Task: estimate the MACE-MPA-0 (machine-learned potential) result for BiLiMn (P4/nmm, no. 129) (remark: not the ground state).
Answer: G_VRH 5.47 GPa, E_Hill 15.29 GPa, second-order elastic constant C11 46.08 GPa, second-order elastic constant C12 5.97 GPa, second-order elastic constant C13 20.76 GPa and second-order elastic constant C33 40.78 GPa

Q: What does PET-OMat-S (machine-learned potential) give for OsSi2V5 (P-4m2, no. 115)?
A: The volume is 13 Å³/atom.

Q: What does DFT-PBEsol give for Bi4Sc5Te (I4/mmm, no. 139)?
A: The computed bandgap is 0.0 eV.

Task: estimate the LAK result for NbIrGa5 (P4/mmm).
Answer: volume 17 Å³/atom

Q: What does DFT (r2SCAN) give for AlN (F-43m) (at 6 GPa)?
A: The computed Eg^dir is 5.152 eV.
Experiment gives AlN (F-43m) a smallest direct gap of 5.93 eV (film, spectroscopic ellipsometry).

Q: What does AM05+U give for Cd5MgS3Te3 (Cm, no. 8)?
A: The average electron effective mass is 0.10 m₀.

Q: What does DFT (r2SCAN) give for Ga12W (Im-3, no. 204) (remark: doubtful)?
A: The bulk modulus B is 88 GPa.

Task: estimate the hybrid DFT (HSE06) result for phi-AgIn2 (+1.5% uniaxial strain along [001]) (remark: doubtful: the k-mesh, or the interpolation on it, may be too coarse).
Answer: elastic strain energy 0.573 meV/atom and tension-positive uniaxial stress 0.360 GPa